Calculations on Sr2TeBr2 [R-3m, rhombohedral] (+1.5% uniaxial strain parallel to [0001]) with DFT-LDA yield a mean atomic volume of 34.8 Å3/atom.
With B3LYP, we obtain for Cs2NaGaF6 [Fm-3m, cubic] a mean atomic volume of 17.3 Å3/atom.
With DFT (PBEsol), we obtain for Ce2N2Se [P-3m1, trigonal] a mean atomic volume of 18.1 Å3/atom.
With r2SCAN meta-GGA, we obtain for Ti3Mo3Al2 [Pmm2, orthorhombic] a mean atomic volume of 15.7 Å3/atom.
With r²SCAN+SOC, we obtain for Sr2Y [R-3m, rhombohedral] a mean atomic volume of 46.0 Å3/atom.
Calculations on Hf3Se4Te2 [P-3m1, trigonal] with rev-vdW-DF2 yield a mean atomic volume of 26.5 Å3/atom.
Calculations on NaC2O2 [C2/m, monoclinic] with AM05 (remark: doubtful) yield a mean atomic volume of 13.3 Å3/atom.
With PET-OMAD-S (machine-learned potential), we obtain for Al5As2Sb3 [R-3m] a mean atomic volume of 20.9 Å3/atom.
Calculations on Ba3GaO [Pm-3m, cubic] with MACE-MPA-0 (machine-learned potential) yield a mean atomic volume of 32.7 Å3/atom.
With DFT (PBEsol), we obtain for HfRuTe [F-43m, cubic] (remark: doubtful: two programs disagree under PBEsol) a mean atomic volume of 20.3 Å3/atom.
Calculations on Ca2CdI6 [P-31m] with HSE06+D3 yield a mean atomic volume of 40.7 Å3/atom.
With HSE06 hybrid DFT, we obtain for BaCa2S3 [Immm, orthorhombic] a mean atomic volume of 27.6 Å3/atom.
Calculations on EuGe2-type barium silicide (at a pressure of 0.5 GPa) with r2SCAN meta-GGA yield a mean atomic volume of 25.3 Å3/atom. In experiments on BaSi2 (P-3m1) at ambient pressure, the volume is 25.20 Å³/atom (diffraction).
With DFT (PBEsol), we obtain for CsCl-type PdIn a mean atomic volume of 17.1 Å3/atom.
Calculations on Ca2Au [Cmce, orthorhombic] (-0.5% uniaxial strain parallel to [100]) with rMS-RPBEl yield a mean atomic volume of 36.1 Å3/atom.
Calculations on Mn2FeSn3 [Cmmm, orthorhombic] with HSE12s (remark: doubtful) yield a mean atomic volume of 22.2 Å3/atom.
With PET-MAD-S 1.6 (machine-learned potential), we obtain for palladium monotelluride [Cmcm, orthorhombic] a mean atomic volume of 21.9 Å3/atom. As measured, PdTe (P63/mmc) has a volume of 21.17 Å³/atom (diffraction).
With B1WC, we obtain for ZnGaAlS2O2 [C2, monoclinic] (+2% (001) biaxial strain) a mean atomic volume of 16.5 Å3/atom.
With HSE06 hybrid DFT, we obtain for LiNaAg2Se2 [P-3m1] a mean atomic volume of 20.9 Å3/atom.
With optPBE-vdW, we obtain for Pd4Si [Cmmm, orthorhombic] a mean atomic volume of 15.7 Å3/atom.
With r2SCAN meta-GGA, we obtain for InAl2N3 [I-4m2, tetragonal] (at a pressure of 5 GPa) a mean atomic volume of 11.7 Å3/atom.
With SevenNet-0 (machine-learned potential), we obtain for Ta2NbRu6Pt3 [C2/m] a mean atomic volume of 15.2 Å3/atom.
Calculations on 15R-zinc monosulfide [R3m, rhombohedral] (-4.5% uniaxial strain parallel to [1-100]) with r2SCAN meta-GGA yield a mean atomic volume of 19.2 Å3/atom. As measured, unstrained ZnS (15-layer polytype, R3m) has a volume of 19.85 Å³/atom (diffraction).
With DFT-LDA, we obtain for Zr2CO [R-3m, rhombohedral] (+1% uniaxial strain parallel to [0001]) a mean atomic volume of 12.2 Å3/atom.